DFT results

With HSEsol, we obtain for HfZrSi2O8 [I-4] (+2.4% biaxial strain in the (001) plane, other dimensions held) a calculated direct gap Eg,dir of 5.946 eV. Calculations on tetragonal Sr₂GeO₄ [I4/mmm, no. 139] ((001) biaxial strain, ε = +1%) with DFT (PBEsol) yield a volume per atom of 13.1 A^3/atom. Calculations on orthorhombic TaMo₃Au₂ intermetallic [Amm2, no. 38] with PET-OMat-S (machine-learned potential) (remark: doubtful: the cell and its end members may not have kept one structure) yield a formation energy referenced to the Fmmm phases of Ta₂Au and Mo₂Au of -37.45 meV atom⁻¹. With DFT (r2SCAN), we obtain for α-VBiPbO₅ (uniaxial [001] strain of -0.5%) (remark: doubtful: two programs disagree under PBEsol) a cell parameter a of 5.909 Å. As measured, VBiPbO5 (P-1) has a = 5.609, b = 7.111, c = 7.298 Å (298 K, X-ray and neutron diffraction, on the paper's own axes).